| crystal | symmetry | system | theory | calculated bandgap [eV] | experimental value |
|---|---|---|---|---|---|
| cotunnite-type tin dichloride | - | - | TPSSh | 3.84 | band gap 3.9 eV (300 K, diffuse reflectance) |
| Ge3Si | P-4m2 | at 4 GPa | M06-SX | 0.95 | - |